Calculated properties

1. rhombohedral ZnCdS2 [R3m]: PBEsol volume 22 Å³/atom
2. tetragonal FeS [P4/nmm], under 2 GPa: PBE (remark: doubtful) volume 16 Å³/atom [measured: FeS (P4/nmm) at ambient pressure: volume = 16.98 Å³/atom (diffraction)]
3. tetragonal NbH [I4/mmm]: r2SCAN volume 10 Å³/atom
4. trigonal ZrCdCSe [P3m1]: PBE+D2 volume 22 Å³/atom
5. monoclinic TaScO4 [Pc], under biaxial strain of -1% in the (010) plane: r2SCAN volume 11 Å³/atom
6. nantokite (CuCl), under biaxial strain of -0.75% in the (110) plane: GFN1-xTB (tight binding) volume 21 Å³/atom [measured: unstrained CuCl (F-43m): volume = 19.90 Å³/atom (diffraction)]
7. rhombohedral AgMn6Ge4 [R-3m]: PBE volume 14 Å³/atom
8. trigonal Ga2InAs3 [P3m1], under biaxial strain of +0.8% in the (10-10) plane: vdW-DF-C09 volume 25 Å³/atom